The (010) surface of Al5P3As2 (space group Imm2) (9.8 Å film) was studied in RPBE (remark: doubtful: it includes the strain energy of another functional's geometry), where its surface energy σ equals 0.61 J/m^2.
Neutral Al on the Pt site in trigonal Pt₂Al₃ (space group P-3m1) (Al-rich case, periodic cell with 30 atoms) was studied in PET-OMat-S (machine-learned potential), where its defect formation enthalpy ΔHf equals 0.28 eV.
rhombohedral ScAl₂GaO₆ (space group R3) was studied in GGA-PBEsol, where its formation energy per atom equals -2.94 eV/atom.
Within MEAM (force field), NiCu (space group Pm-3m) is found to have a volume of 11.3 Å³ per atom.
Within GGA-PBEsol, the (110) surface of fluorite-type LuH2 (space group Fm-3m) (7.0 Å film) is found to have a work function Φ of 2.03 eV.
the rock-salt PbTe (110) surface (9.1 Å slab) was studied in r2SCAN+rVV10, where its electron affinity (EA) equals 3.82 eV. Measurements on PbTe (Fm-3m) find an electron affinity of 4.6 eV (photoemission).
Ga5As2Sb3 (space group R3m) was studied in GGA-PBEsol, where its volume equals 26.3 Å³ per atom.
the tetragonal NbRu₂Al (110) surface (space group P4/mmm) (6.5 Å slab) was studied in GGA-PBE, where its DOS within ~0.2 eV of EF equals 0.742 states/eV per atom.
A neutral missing Si atom (site 2 of 4) in trigonal ordered Sn₀.₂Si₀.₈C (space group P3m1) (30-atom simulation cell, with respect to the elemental phases) was studied in MACE-MPA-0+D3(BJ) (machine-learned potential), where its defect formation enthalpy ΔHf equals 5.85 eV.
Within LDA (VWN), the tetragonal RuCoAl₂ (110) surface (space group P4/mmm) (6.2 Å slab) is found to have a calculated band gap of 0.00 eV.
Within PET-OMat-S (machine-learned potential), the 6R-CaSi₂ (11-20) surface (space group R-3m) (9.7 Å slab) is found to have a surface energy σ of 0.91 J/m^2.
the rhombohedral Si₂CGe (11-20) surface (space group R3m) (6.9 Å slab) was studied in r²SCAN, where its DOS within ~0.2 eV of EF equals 0.232 states/eV per atom.